* trigonal Pt3Zr2S5Se5 (P3m1): r²SCAN+D3(BJ) (remark: doubtful: the gap is so narrow that the bands may be crossed or inverted) calculated band gap 0.06 eV
* chalcopyrite zinc tin antimonide, +0.8% strain applied along the [110] axis: r2SCAN meta-GGA volume 31.7 Å³ per atom
* orthorhombic AlCu2BS4 (Fmm2): HSE06 hybrid DFT median energy of the optical transitions 7.572 eV, energy relative to the I-4 order 43.36 meV/atom
* trigonal CsGeO6Cl (P312), +1.6% strain applied along the [11-20] axis: HSE06 hybrid DFT calculated smallest direct gap 4.276 eV, energy relative to the unstrained cell 1.778 meV/atom, uniaxial stress, positive in tension 2.633 GPa
* ThCr2Si2-type BaPd2As2 (I4/mmm), at 4.5 GPa: HSE06 hybrid DFT calculated band gap 0.00 eV; vs experiment: BaPd2As2 (I4/mmm) at ambient pressure: band gap 0 eV (a metal, no gap)
* tetragonal GaAuTe2 (I-42d): DFT (PBEsol) shear modulus (Hill average) 20.57 GPa, Young's modulus (Hill average) 54.96 GPa, elastic constant C11 73.98 GPa, elastic constant C12 47.91 GPa, elastic constant C13 47.18 GPa, elastic constant C33 70.96 GPa
* tetragonal GaMn2Ta (P4/mmm), (001) biaxial strain, ε_∥ = +3.6%, ε_⊥ = 0: PBEsol+SOC density of states within about 0.2 eV of the Fermi level 0.708 states/eV per atom, largest spin moment on one atom 1.344 μB, largest orbital moment on one atom, in size 0.046 μB
* cubic indium monoselenide (Pm-3m), using the InTe cell parameters: MS0 density of states within about 0.2 eV of the Fermi level 0.547 states/eV per atom, mean Fermi velocity 6.188 10⁵ m/s
* Mo2WS6, free-standing 2D crystal, in-plane ε_xx = ε_yy = +4.5%: r2SCAN meta-GGA electron effective mass 0.32 electron masses
* rhombohedral Y4SeS2 (R-3m): r²SCAN+rVV10 bulk modulus 79 GPa
* orthorhombic Ni5PtFeMn (Amm2), +2% strain applied along the [100] axis: HSE06 hybrid DFT magnetic moment 1.44 μB per atom
* C16Co3CrNO14 (P21/m), at 2 GPa: rVV10 volume 13.6 Å³ per atom